[PW91] NaMoO3 (R-3c), +1% biaxial strain parallel to (0001): density of states within about 0.2 eV of the Fermi energy = 0.217 states/eV per atom
[DFT (r2SCAN)] Al3As2Sb (Cm), +2% biaxial strain parallel to (001): electron effective mass m* = 0.36 m₀
[DFT-PBE] Cd2ZnS2Se (P3m1), uniaxial strain ε = +2.4% along [11-20] (remark: doubtful): static dielectric constant ε_0 = 10.8
[PBE+D3] In3P2As (P3m1), -1% biaxial strain in the (0001) plane: mean atomic volume = 26.5 Å3/atom
[DFT (LDA)] VReS2Se2 (P-6m2): density of states within about 0.2 eV of the Fermi energy = 0.912 states/eV per atom, largest atomic spin magnetic moment = 0.000 μB
[SevenNet-0 (machine-learned potential)] CoNi3Cu8 (Pm-3m): elastic constant C11 = 117.5 GPa, elastic constant C12 = 130.0 GPa, elastic constant C44 = -11.84 GPa
[DFT (r2SCAN)] Hg4TeSe3 (P-43m): mean atomic volume = 31.2 Å3/atom
[DFT-PBEsol] Cu2HgBr4 (I-42m): elastic constant C44 = 6.70 GPa, Poisson's ratio from the Hill-averaged bulk and shear moduli = 0.342, longitudinal sound velocity v_l (polycrystalline) = 2.176 km/s, polycrystalline shear wave velocity = 1.066 km/s, Debye temperature from elastic constants = 119.4 K
[DFT-PBE] YSc2In3N6 (Cm): mean atomic volume = 12.8 Å3/atom
[DFT-PBE] Hf3ZrO8 (P-4m2), -2.4% biaxial strain in the (001) plane: electron effective mass m* = 1.20 m₀
[DFT-PBEsol] Al2NP (Pmn21): crystal density = 2.820 g cm⁻³, mean nearest-neighbour (NN) spacing = 2.018 Å, lattice parameter a = 3.419 Å, b lattice parameter = 6.197 Å, unit-cell parameter c = 5.500 Å, average distance from the Al site to its first coordination shell = 1.972 Å
[GLLB-SC] HfZrO4 (P-4m2): computed lowest direct band-gap energy E_dir = 7.485 eV
[PBE+U] Gd3CoPd2Ga3 (P-6): mean atomic volume = 19.7 Å3/atom
[DFT (LDA)] zinc-blende AlAs: mean atomic volume = 22.3 Å3/atom; vs experiment: volume 22.67 Å³/atom (diffraction)
[DFT-PBEsol] TiNbGa2 (Pmmm), -2.25% biaxial strain parallel to (001), zero out-of-plane strain (remark: doubtful): average in-plane stress (tensile positive) = -8.554 GPa
[SevenNet-l3i5 (machine-learned potential)] V4CrN5 (I4/m): shear modulus (VRH average) = 63.54 GPa, polycrystalline Young's modulus (Hill) = 177.3 GPa, elastic constant C11 = 466.4 GPa, elastic constant C12 = 183.3 GPa, elastic constant C13 = 176.9 GPa, elastic constant C33 = 527.8 GPa